Simulation summary

[HSE06] Nb5W (Cmmm): DOS within ~0.4 eV of EF = 0.958 states/eV per atom
[LDA] D019 Mn₃Sn: net spin moment = 1.01 μB/atom
[EAM (force field)] Ni₄Au (R3̄m), at 4 GPa: lowest q = 0 optical phonon frequency ν_opt (minus sign if imaginary) = 50.57 cm⁻¹
[PBEsol] Ba₃NiO₄ (R3̄c), +2.4% uniaxial strain along [11-20]: maximum site-projected spin moment = 1.235 μB, strain energy per atom = 3.161 meV/atom, tension-positive uniaxial stress = 2.278 GPa
[PBEsol] Zr2RuSi2 (Immm): DOS within ~0.2 eV of EF = 0.568 states/eV per atom, isotropic shear modulus μ (Hill approximation) = 101.2 GPa, Young's modulus (Voigt–Reuss–Hill average) = 255.8 GPa, νH = 0.264, longitudinal wave velocity of the polycrystalline aggregate = 6.772 km s⁻¹, S-wave velocity of the polycrystalline material = 3.836 km s⁻¹
[rSCAN] LaRu (P6₃/mmc) (remark: doubtful): DOS within ~0.2 eV of EF = 0.481 states/eV per atom
[HSE06] In6Bi2SbTe2Se (Cm): volume per atom = 28.9 Å^3/atom
[HSE06] TiRh2 (Cmmm): DOS within ~0.2 eV of EF = 0.452 states/eV per atom
[r2SCAN] Ti₃Au (P4/mmm), -1% biaxial strain in the (001) plane: DOS within ~0.2 eV of EF = 0.981 states/eV per atom, ⟨vF⟩ = 2.125 10⁵ m/s, strain energy per atom = 1.193 meV/atom, mean in-plane stress σ∥ (positive = tensile) = -1.021 GPa
[LDA] cubic sodium antimonide, +2.25% biaxial strain in the (001) plane: volume per atom = 24.6 Å^3/atom; vs observed: unstrained Na3Sb (P63/mmc): volume 29.48 Å³/atom (diffraction)
[PBEsol] LiLuC (F4̄3m): volume per atom = 13.7 Å^3/atom
[LAK] TiMoCu (P4/nmm) (remark: doubtful: it includes the strain energy of another functional's geometry): ΔEf = -0.12 eV atom⁻¹